r2SCAN gives Na₇Pd₄As in P4/mmm, No. 123 a volume of 27.5 Å³/atom.

r²SCAN+rVV10 predicts that PdICl in P2₁/c, No. 14 has a formation energy of -0.48 eV/atom.

r2SCAN gives RbBe₂F₅ in C2, No. 5 a volume of 14.0 Å³/atom. Experiment gives RbBe2F5 (P1) a volume of 14.31 Å³/atom (diffraction).

HSE06 gives NaSnN in P6₃mc, No. 186 a computed least direct gap of 2.10 eV.

r²SCAN, averaged at 300 K gives zincblende silver iodide a mean hole mass of 0.86 mₑ.

r2SCAN predicts that Y5Ge3 in P63/mcm has a formation energy of -0.93 eV/atom. When it is measured, the formation enthalpy is -719 kJ/mol, or -0.931 eV per atom (give or take 0.052, at 298 K).

r2SCAN predicts that CsLiWO4 in P63 has an electronic permittivity of 2.50, a lowest optical vibration at Γ of 16 cm⁻¹ and a highest vibration at Γ, with the longitudinal shift of 974 cm⁻¹.

HSE06 predicts that scandium oxyfluoride in C2/m, No. 12 has a volume of 14.4 Å³/atom. As measured, ScOF (P21/c) has a volume of 11.46 Å³/atom (diffraction).

r2SCAN gives Mg₂Pd₅HgPb₂ in R3m, No. 160 a shear modulus of 21.3 GPa and a Young's modulus of 59.9 GPa.

r2SCAN gives Bi₂ZnPdO₆ in C2/c, No. 15 a volume of 12.5 Å³/atom.

PBEsol gives NaTc₃O₉ in P3̄m1, No. 164 a magnetic moment of 0.00 μB/atom.

LDA gives CaGd₂Al₂O₇ in I4/mmm, No. 139 a depth of absorption at 30.4 nm by TDDFT of 12.9 nm, a depth of absorption at 58.4 nm by TDDFT of 8.7 nm, a reflectance at 30.4 nm by TDDFT of 2.96 % and a reflectance at 58.4 nm by TDDFT of 8.0 %.

r²SCAN+rVV10 gives Hf₃InH₂ in Ama2, No. 40 a volume of 15.2 Å³/atom.

PBEsol predicts that CaMgPd in P4/nmm, No. 129 has a volume of 22.2 Å³/atom.

r²SCAN+D4 gives WO2Cl2 in Pmc21 a computed Kane energy of the transition across the least direct gap of 0.07 eV.

r²SCAN with spin-orbit coupling gives MgPtGe in F4̄3m, No. 216 a mean spin splitting at the Fermi level in r2SCAN of 227 meV.

r2SCAN predicts that AgInSnS₄ in Imma, No. 74 has a formation energy of -0.56 eV/atom.

r²SCAN+rVV10 predicts that Sn(OH)Cl in C2/m has a density of 4.16 g/cm³, an energy above competing phases of 23 meV/atom and a cohesive energy of 3.71 eV/atom.

r²SCAN+rVV10 predicts that Ba₂PtTe in Fm3̄m, No. 225 has a volume of 32.5 Å³/atom.

r²SCAN+rVV10 predicts that germanium disulfide in Pmc2₁, No. 26 has a computed Kane energy of the transition across the least direct gap of 0.00 eV.

PBEsol with the coupling to phonons gives LiPd₂H₂ in P3̄m1, No. 164 a Sommerfeld coefficient γ of 3.10 mJ/(mol K²).

HSE06 predicts that LiCu₃S₂ in R3m, No. 160 has a volume of 14.5 Å³/atom.

HSE06 gives SbOCl in C2/m a computed band gap of 3.36 eV.

r2SCAN gives Zr5Sn in Cmmm a density of 7.00 g/cm³, a cohesive energy of 5.53 eV/atom and a states at Fermi level of 0.876 per eV per atom.